Simulation summary

Formula, Space group, System, Method, Theoretical band gap E_g [eV], experiment
SrMnF6(11-20) slab, "R-3m, #166", 3.6-Å-thick slab, HSE06 hybrid DFT, 5.44, -
YInS3, "Cm, #8", -, B1WC, 1.90, -
LaZnAsN, "R3m, #160", -, HSE06 hybrid DFT, 0.00, -
Zr2TiZn3(101) slab, "P4/mmm, #123", 12.2-Å-thick slab, HSE06 hybrid DFT, 0.00, -
HfNbTi3C5(110) slab, "I4mm, #107", 4.4-Å-thick slab, HSE12s, 0.00, -
ZrIrCu, Cmcm, -, HSE03, 0.00, -
L12 zirconium trialuminide, -, -, TASK, 0.00, "ZrAl3 (tetragonal, I4/mmm): band gap 0 eV (a metal, no gap)"
Ag2HgSiSe3Te(010) slab, "Cm, #8", 8.3-Å-thick slab, r2SCAN meta-GGA, 1.70, -
germanium phosphide, "R-3m, #166", "atomically thin sheet, number of layers: 1", r2SCAN meta-GGA, 1.59, bulk GeP (C2/m): band gap 0.9 eV
Nb2GaC, R-3m, "(11-20) surface, 9.4 Å film", r2SCAN meta-GGA, 0.00, -
VMo4, "R-3m, #166", -, HSE06 hybrid DFT, 0.00, -
Sr2Ag4TeS3, "Amm2, #38", -, DD-r2SCANH, 1.50, -
Sr2Ca2Zn3, "R-3m, #166", -, HSE12, 0.00, -
ordered Hf0.5Zr0.5Ag, -, "film with its surfaces parallel to the (110) planes, thickness of about 7 Å, with substitution of the outermost Zr by Lu", HSE06 hybrid DFT, 0.00, -
BaCa2Mg2Sn2, R-3m, -, r2SCAN meta-GGA, 0.00, -
LaCoBN(100) slab, "P4/nmm, #129", 5.5-Å-thick slab, r2SCAN meta-GGA, 0.00, -
Cu2SnP2(10-11) slab, "P-3m1, #164", 8.8-Å-thick slab, HISS, 0.00, -
CrCu8, I4/mmm, "(001) surface, 7.3 Å film", HSEsol, 0.00, -
1T-Li2NiO2, -, -, HSE12s, 6.07, -
Ca2Pb4Se3S3, "Pmmm, #47", -, HSE06 hybrid DFT, 1.66, -
Zr4CuAs, "P4/mcc, #124", -, HSE12, 0.00, -
Fe6Ge2P, P-62m, "(10-10) surface, 5.5 Å film", HSE06 hybrid DFT, 0.00, -
SrTcO3, "C2/m, #12", -, HISS, 2.13, -
ScHf2Zn9, -, "film with its surfaces parallel to the (100) planes, approximately 8 Å thick, indexed in the ordered unit cell, with Hg on the outermost Zn sites", HISS, 0.00, -